Simulation summary

formula & symmetry & case & functional & result & observed \\
\hline
ordered NiPS1.5Se1.5 & No. 146 & - & rev-vdW-DF2 & computed smallest direct gap 0.345 eV & - \\
rock-salt tin monosulfide & - & - & DFT-PBEsol & volume 24 Å³/atom & volume 24.39 Å³/atom (diffraction) \\
ZrW2TiSi4 & Pmm2 & - & PET-OMAD-S (machine-learned potential) & formation energy -0.3 eV/atom & - \\
arsenic triiodide & No. 148 & - & rev-vdW-DF2 & electron effective mass 0.46 m_e & - \\
K6SbPTe8 & No. 38 & - & DFT-PBE & electron effective mass 0.55 m_e & - \\
TiVO4 & Pc & -2.25% uniaxial strain along [010] & DFT-PBEsol & lattice constant a 5.471 Å; lattice constant b 4.458 Å; lattice constant c 5.454 Å; density 4.512 g/cm³; mean distance to the nearest neighbour 1.851 Å; shortest distance from Ti to its first shell of neighbours 1.852 Å & - \\
lanthanum aluminate & No. 140 & - & PET-MAD-S 1.6 (machine-learned potential) & volume 11 Å³/atom & LaAlO3 (Pm-3m): volume 11.11 Å³/atom (diffraction) \\
PbCu2 & No. 139 & - & DFT-PBE & formation energy 0.3 eV/atom & - \\